Task: estimate the HSE06 result for the (11-20) surface of GaAl2BP4 (space group P3m1) (7.4 Å film).
Answer: calculated band gap E$_g$ 2.2 eV

Task: estimate the LDA (VWN) result for a neutral native Nb interstitial (Nb$_{i}$) in Nb$_{10}$Si$_6$C (space group P-31m) (supercell size: 34 atoms).
Answer: D(E) averaged from about 0.4 eV below to about 0.4 eV above E$_F$ 0.496 states/eV per atom

Q: What does HISS give for a (100)-oriented V$_4$NiGa surface (space group Cmmm) (slab thickness = 3.9 Å)?
A: The work function Φ is 4.2 eV.

Q: What does HSE06+D3 give for a sheet of C2N2H5Cl (space group Cmc21) (3 layers)?
A: The calculated band gap E$_g$ is 4.9 eV.

Q: What does r2SCAN give for a Ga dopant on an Al site (Ga$_{Al}$) (13-fold site) in Ti$_2$RuNi$_2$Al$_5$ (space group P4/mmm) (1/20 substitution)?
A: The D(E) averaged from about 0.4 eV below to about 0.4 eV above E$_F$ is 0.565 states/eV per atom.

Task: estimate the HSE06 result for CrRu$_5$Si$_4$ (space group P4/mmm) (remark: not the ground state).
Answer: D(E) averaged from about 0.2 eV below to about 0.2 eV above E$_F$ 0.194 states/eV per atom and maximum atom-resolved spin moment 3.010 Bohr magnetons

Task: estimate the rVV10 result for a neutral Se-on-Cr antisite defect (Se$_{Cr}$) (next to 3 S and 3 Se) in Cr$_2$S$_3$Se (space group P3m1) (24 atoms per supercell, pure elements as reference) (remark: doubtful).
Answer: defect formation energy 4.9 eV

Task: estimate the PBEsol result for ZnTe (space group Pmmn).
Answer: V/N 30 Å3/atom
Experimentally, ZnTe (F-43m) has a volume of 28.22 Å³/atom (diffraction).

Task: estimate the HISS result for a (100)-oriented CdHg$_2$Te$_3$ surface (space group I-4m2) (slab thickness = 6.9 Å).
Answer: ionization potential (IP) 5.7 eV

Task: estimate the PBEsol result for Ti substituting for Hf in HfTaAl4 (space group F-43m) (1 in 4).
Answer: reflectance at 589 nm 56.01 %, index of refraction at 589 nm 4.160, optical extinction coefficient at a wavelength of 589 nm 3.347, index of refraction at 193 nm 1.337 and optical extinction coefficient at a wavelength of 193 nm 2.779

Q: What does HSE06 give for a (10-10)-oriented HfCuZn surface (space group P-62m) (slab thickness = 11.7 Å)?
A: The D(E) averaged from about 0.2 eV below to about 0.2 eV above E$_F$ is 0.541 states/eV per atom.

Q: What does HISS give for the (11-20) surface of Ga2Al2N3P (space group R3m) (6.5 Å film) (remark: doubtful: it includes the strain energy of another functional's geometry)?
A: The surface energy per unit area is 1.0 J m⁻².

Q: What does HSE06 give for Sb substituting for Se (site 2 of 3) in TiMo3S5Se3 (space group Cm) (1 in 6) (remark: doubtful: it includes the strain energy of another functional's geometry)?
A: The energy of substitution is 2.2 eV.

Q: What does AM05 give for CaIr2Ge2 (space group I4/mmm)?
A: The D(E) averaged from about 0.4 eV below to about 0.4 eV above E$_F$ is 0.304 states/eV per atom.

Q: What does PBEsol give for BeZn$_4$S$_5$ (space group I-4m2)?
A: The lowest optical phonon frequency at Γ (imaginary shown as negative) is 71.18 cm⁻¹.

Task: estimate the rMS-RPBEl result for the (11-20) surface of Pt2Al3 (space group P-3m1) (6.3 Å film) (remark: doubtful: it includes the strain energy of another functional's geometry).
Answer: surface energy per unit area 1.5 J m⁻²